Compound  Space group  Case  expt.  Method  Result
MoIrCoNi  Pmmm  +4.5% shear deformation between [100] and [001]  -  DFT (PBE)  DOS within ~0.2 eV of E_F 1.090 states/eV per atom; average v_F 2.451 10⁵ m/s
zircon-type ScPO4  I41/amd  uniaxial [110] strain of +1.5%  unstrained ScPO4 (I41/amd): band gap = 7.2 eV  hybrid DFT (HSE06)  calculated band-gap energy 6.75 eV
Fe5Co  P-3m1  -  -  DFT (PBE)  formation energy 0.13 eV per atom
PtPdNi2  C2/m  uniaxial [100] strain of -1%  -  SevenNet-l3i5 (machine-learned potential)  strain energy per atom 0.933 meV/atom; uniaxial tensile stress (negative in compression) -2.219 GPa
ZrCl4  P2/c  -1.2% uniaxial strain along [100]  -  PET-MAD-S 1.6+D3(BJ) (machine-learned potential)  strain energy per atom 0.229 meV/atom; uniaxial tensile stress (negative in compression) -0.225 GPa
In3GaP4  I-43m  -  -  DFT (r2SCAN)  D_calc 5.574 g/cm^3; average nearest-neighbor distance ⟨d_NN⟩ 2.526 Å; a-axis length 6.844 Å; mean distance between the phosphorus site and the 2 closest atoms 2.585 Å
Zr2Cr2WRe  C2/m  -  -  DFT (PBE)  formation energy -0.17 eV per atom
Pd2NCl  P42  -  -  r2SCAN+rVV10  DOS within ~0.4 eV of E_F 0.514 states/eV per atom